(100) Ag2GeSTe2 surface (space group Cmc2_1, no. 36), film thickness 13.0 Å by HSE06 → theoretical band gap 1.19 eV
(100) SrCaSb surface (space group I4/mmm, no. 139), film thickness 9.7 Å by HSE06 → theoretical band gap 0.34 eV
(101) TiNiGe2 surface (space group P4/nmm, no. 129), film thickness 10.1 Å by HSE06 → theoretical band gap 0.00 eV
(100) GaAl4P4As surface (space group Imm2, no. 44), film thickness 7.8 Å by TASK → theoretical band gap 2.17 eV
Pt4S3Se5 (space group Pm, no. 6), two-dimensional (2D) nanosheet, 2L by vdW-DF-cx → theoretical band gap 0.62 eV
(100) TiRh5 surface (space group Cmmm, no. 65), film thickness 5.7 Å by HSE06 → theoretical band gap 0.00 eV
Mg2ZnO3, (001) thin film, ~13 Å slab cut parallel to {100} of the cubic parent structure, with Hg occupying the outermost Zn sites by HSE06 → theoretical band gap 0.24 eV
Cs2AgAuCl5F (space group Fmm2, no. 42) by OFR2 → theoretical band gap 1.23 eV
NbVSe4 (space group C2/m, no. 12) by PBEsol+DMFT → theoretical band gap 0.00 eV
(100) CaTaIr surface (space group P4/nmm, no. 129), film thickness 6.7 Å by r2SCAN → theoretical band gap 0.00 eV
(100) famatinite-type InGa3N4 surface, film thickness 11.6 Å by HISS → theoretical band gap 1.94 eV; vs measured: InGa3N4 (alloy, P63mc): band gap 2.55 eV (film, 105 nm, 295 K, optical transmission)
Ta2CrS5Se (space group Cm, no. 8), two-dimensional (2D) nanosheet, 1L by r2SCAN+D3(BJ) → theoretical band gap 0.00 eV